vdW-DF-cx run on rock salt scandium(III) nitride (remark: without LO-TO splitting) finished: top optical phonon = 309 cm⁻¹ [experiment: ScN (Fm-3m): highest zone-centre phonon = 340.7 cm⁻¹ (film, spectroscopic ellipsometry)]
PBEsol run on FeSi-type osmium monosilicide, +2% biaxial strain in (111), no Poisson relaxation (remark: without LO-TO splitting) finished: top optical phonon = 473 cm⁻¹
PET-OMat-S (machine-learned potential) run on YPtMg (No. 189) (remark: without LO-TO splitting) finished: top optical phonon = 287 cm⁻¹
optB88-vdW run on 1T-iridium ditelluride, +3% biaxial strain parallel to (0001) (remark: without LO-TO splitting) finished: top optical phonon = 153 cm⁻¹